Computed values

[an optimally tuned hybrid] disodium trititanate (Na2Ti3O7) in P2_1/m, geometry: r2SCAN: computed band gap = 5.6 eV [measured: optical gap 3.7 eV (pristine, undoped, UV-vis diffuse reflectance)]
[r2SCANh] Zn2GeO4 in R-3, on the r2SCAN structure: computed band gap = 3.7 eV [measured: band gap 4.9 eV (300 K)]
[DD-r2SCANH] skutterudite iridium triantimonide, geometry: r2SCAN (remark: without spin–orbit coupling, which may invert its bands): computed band gap = 0.6 eV
[vdW-DF3-opt2] cubic trihafnium tetranitride: computed band gap = 1.1 eV [measured: band gap 2.05 eV (soft X-ray absorption and emission spectroscopy)]
[HSE] barium orthovanadate (Ba3V2O8) in R-3m, geometry: r2SCAN: computed band gap = 5.4 eV [measured: band gap 3.8 eV (powder, diffuse reflectance)]
[LC-ωPBE] CsTmCdTe3 in Cmcm, based on the r²SCAN-rVV10 crystal structure (remark: 4f levels left out): computed band gap = 6.5 eV [measured: band gap 2.01 eV (orthorhombic)]
[PBE0] elpasolite cesium sodium iron chloride: computed band gap = 3.9 eV [measured: optical gap 2.1 eV (roughly, at room temperature, by optical absorption and photoluminescence, on a single crystal)]
[HSE] RbBa2P5O15 in Pc: computed band gap = 7.1 eV
[RPBE] TmPO4 in I41/amd (remark: 4f levels left out): computed band gap = 5.9 eV
[HSE] BaSn2S5 in Pccn: computed band gap = 2.6 eV [measured: BaSn2S5 (orthorhombic): band gap 2.35 eV (single crystal, approximate value)]
[LDA] cubic barium zirconium oxide in Pm-3m: computed band gap = 3.2 eV [measured: band gap 5.33 eV (cubic perovskite)]
[HSE] wurtzite ZnO in P63mc, on the r2SCAN structure: computed band gap = 2.5 eV [measured: band gap 3.37 eV (powder, 10 K, photoluminescence)]
[HSE] Na2SrGeS4 in R3c, geometry: r2SCAN: computed band gap = 3.8 eV [measured: band gap 3.8 eV (powder, optical absorption edge)]
[HISS] rutile manganous fluoride, DFT+U geometry obtained with the r2SCAN functional: computed band gap = 5.9 eV [measured: band gap 9.0 eV (rutile)]
[GLLB-SC] rutile tin(IV) oxide, geometry: r2SCAN: computed band gap = 3.2 eV [measured: band gap 3.5 eV (rutile)]
[G₀W₀@r2SCAN] lanthanum rhodium oxide (LaRhO3) in Pnma, geometry: r2SCAN: computed band gap = 1.6 eV [measured: band gap 1.35 eV]